Computed values

DFT (PBE) run on Si3Sn (P-4m2), +0.8% biaxial strain in the (001) plane finished: lowest optical phonon frequency at Γ (imaginary shown as negative) = 99.38 1/cm
DFT (PBE) run on Sc2CaZrO6 (R3) finished: density = 4.112 g/cm³, mean nearest-neighbour distance = 2.095 Å, lattice parameter a = 5.513 Å, unit cell dimension c = 14.60 Å, ⟨d⟩ from the Zr site to its 6 NNs = 2.132 Å
DFT (PBE) run on Fe2Co3Pt3 (Pmmm) finished: enthalpy of formation = -0.1 eV atom⁻¹
DFT (PBEsol) run on pre-perovskite lead titanate (#87), under biaxial strain of +1% in the (001) plane finished: me* = 1.03 m0
optB86b-vdW run on monoclinic In3ScO6 (#8) (remark: doubtful: it includes the strain energy of another functional's geometry) finished: enthalpy of formation = -2.2 eV atom⁻¹
DFT (PBE) run on paraelectric hexagonal yttrium manganite (#194), under biaxial strain of +2% in the (10-10) plane finished: magnetic moment = 0.8 Bohr magnetons per atom; vs expt.: YMnO3 (hexagonal, P63cm): saturation moment per atom = 0.04 μB (in a saturating field, average per Mn over oxygen-deficient strained film on Al2O3 with coexisting ferromagnetic and antiferromagnetic regions, SQUID magnetometry)
GFN1-xTB (tight binding) run on orthorhombic ordered Ge0.9Si0.1 (#44) (remark: without LO-TO splitting) finished: top zone-centre optical mode = 308 1/cm
PET-OMat-S (machine-learned potential) run on K2BiSbTe4 (C2/m) finished: G_Hill = 14.62 GPa, modulus of elasticity (Hill average) = 36.64 GPa, Poisson's ratio (Voigt–Reuss–Hill average) = 0.253, longitudinal sound velocity vl (polycrystalline) = 2.942 km s⁻¹, vt (polycrystal) = 1.691 km s⁻¹, θD from elastic constants = 167.3 K
DFT (PBEsol) run on tetragonal TiZrBa2O6 (#123), -3% [110] uniaxial strain, lateral dimensions fixed finished: computed Eg (direct) = 2.354 eV
PBE+U run on orthorhombic Ti2SrCaO6 (#25), under uniaxial strain of +1.5% in the [100] direction finished: total energy per atom referenced to zero strain = 1.812 meV per atom, axial stress under uniaxial loading (tensile positive) = 3.175 GPa
DFT (PBE) run on orthorhombic Nb2Pd3Se8 (#55) finished: V/N = 24 Å^3/atom
DFT (PBEsol) run on Hf2N2O (I4/mmm) finished: density = 7.830 g/cm³, mean nearest-neighbour distance = 2.012 Å, lattice parameter a = 3.966 Å, unit cell dimension c = 10.81 Å, ⟨d⟩ from the Hf site to its 4 NNs = 2.079 Å
SevenNet-0 (machine-learned potential) run on Ru2RhPt (P3m1), -2.4% uniaxial strain along [1-100] finished: total energy per atom referenced to zero strain = 3.900 meV per atom, axial stress under uniaxial loading (tensile positive) = -3.416 GPa
DFT (PBEsol) run on L10 ZnPt (#123) finished: V/N = 14 Å^3/atom; vs expt.: volume = 14.40 Å³/atom (diffraction)
DFT (PBE) run on Ga2S3 (R-3c) finished: lowest optical phonon frequency at Γ (imaginary shown as negative) = 75.10 1/cm
r2SCAN meta-GGA run on rhombohedral Pd4Pt (#166) finished: computed E_gap = 0.0 eV